Computed values

- triclinic bismuth uranium tantalum oxide BiUTaO6 [#2]: r²SCAN crystallographic density D_x 9.88 g/cm^3, E_compound − E_competing phases 64 meV/atom, atomization energy per atom 6.43 eV per atom
- hexagonal rubidium gold telluride Rb3AuTe [#176]: r2SCAN+rVV10 formation energy per atom -0.82 eV per atom
- tetragonal sodium manganese sulfide NaMnS2 [#122]: r²SCAN crystallographic density D_x 2.82 g/cm^3, atomization energy per atom 3.57 eV per atom
- cubic bismuth iodide BiI3 [#221]: GGA-PBE volume 34.4 Å^3/atom; vs lab value: BiI3 (R-3): volume 42.23 Å³/atom (diffraction)
- orthorhombic iron aluminum boride Fe3Al2B2 [#65]: r²SCAN crystallographic density D_x 5.77 g/cm^3, E_compound − E_competing phases 24 meV/atom, atomization energy per atom 5.06 eV per atom, density of states at the Fermi energy 0.34 per eV per atom
- rhombohedral Ga2SnAs2Se [#160]: r²SCAN magnetic moment per atom 0.00 μB per atom
- cubic In2SiF6 [#225]: r2SCAN+rVV10 magnetic moment per atom 0.00 μB per atom
- tetragonal lanthanum iridium tin silicide LaIr2SnSi [#129]: r²SCAN volume 19.4 Å^3/atom